Calculated properties

compound, symmetry, system, measured, method, remark, volume [Å³/atom]
Nb3Si5C8, #156, +1.2% [1-100] uniaxial strain, -, SevenNet-0 (machine-learned potential), -, 11.8
Pd3Cu2In2, #12, -, -, DFT (r2SCAN), -, 15.5
GeNH6F, #160, -, -, HSE06+D3, -, 10.4
Ni6CoSi7, P4/mmm, -, -, hybrid DFT (HSE06), -, 10.8
In2GaAl2N5, #119, -, -, mBEEF, -, 12.5
Zn2Si2AsP2Sb, #1, -, -, DFT (r2SCAN), -, 21.4
pyrite-type SiO2, -, -, SiO2 (P3221): volume = 12.57 Å³/atom (diffraction), SOGGA11, -, 7.2
CaBi2ZrO6, #146, -, -, DFT (PBEsol), -, 14.8
HfPtGe, #189, -, -, vdW-DF2, -, 18.7
Na2Lu2SbCl5, I4/mmm, at 1 GPa, -, rev-vdW-DF2, -, 26.9
Ba2LaTaO6, #14, -1.2% (010) biaxial strain, -, DFT (r2SCAN), -, 16.0
Y4BiSbS4, P4/mmm, -, -, DFT (PBEsol), -, 26.1
Ti3Pd4Si4, #71, -, -, DFT (PBEsol), -, 14.7
CoPtSe4, #10, -, -, r2SCAN+rVV10, -, 19.0
TiTaCu5Pt, #25, -, -, DFT (PBEsol), -, 13.4
Ag5SbS4, #12, +1% [100] uniaxial strain, unstrained Ag5SbS4 (Cmc21): volume = 20.87 Å³/atom (diffraction), DFT (r2SCAN), -, 20.2
CuV2Si2, P4/mbm, -, -, DFT (PBEsol), -, 12.7
Ga2Bi2S5, #164, -, -, rev-vdW-DF2, -, 22.6
Mn2InAl, P4/mmm, -, -, DFT (r2SCAN), doubtful, 16.1
β-Zr, Im-3m, -, volume = 23.72 Å³/atom (diffraction), DFT (r2SCAN), -, 23.0
C5H13O3P, #14, external pressure of 2 GPa, "C5H13O3P (P21/c) at ambient pressure: volume = 8.98 Å³/atom (100 K, diffraction)", r2SCAN+D3(BJ), -, 7.5
Cs2SI2Br4, #139, -, -, DFT (PBEsol), -, 34.8
alpha-PbO2, #60, external pressure of 4 GPa, PbO2 (Pbcn) at ambient pressure: volume = 13.49 Å³/atom (diffraction), PET-OMat-S (machine-learned potential), -, 13.9
TiNi3, #225, -, TiNi3 (P63/mmc): volume = 11.67 Å³/atom (diffraction), MACE-MPA-0 (machine-learned potential), -, 11.8
NiPtBi3, P21/m, at 2 GPa, -, DFT (PBEsol), -, 22.2
Mo3Fe, #223, -, -, BEEF-vdW, -, 14.9
MnFe2Si, #221, -, MnFe2Si (Fm-3m): volume = 10.92 Å³/atom (diffraction), PET-OMat-S (machine-learned potential), not the ground state, 10.8
InBiSe2, #160, "R3m configuration, 40% heteroatomic pairs", -, PET-OMAD-S (machine-learned potential), -, 27.9
V3Se, #121, +1.5% [001] uniaxial strain, -, DFT (PBEsol), -, 13.4
Mg2ZnAl2, #10, -, -, DFT (PBEsol), -, 18.2
C6H8Cl2N2Pd, P2/c, -, "volume = 11.60 Å³/atom (296 K, diffraction)", r2SCAN+rVV10, -, 11.1
Kr, #225, -, -, rVV10, -, 41.9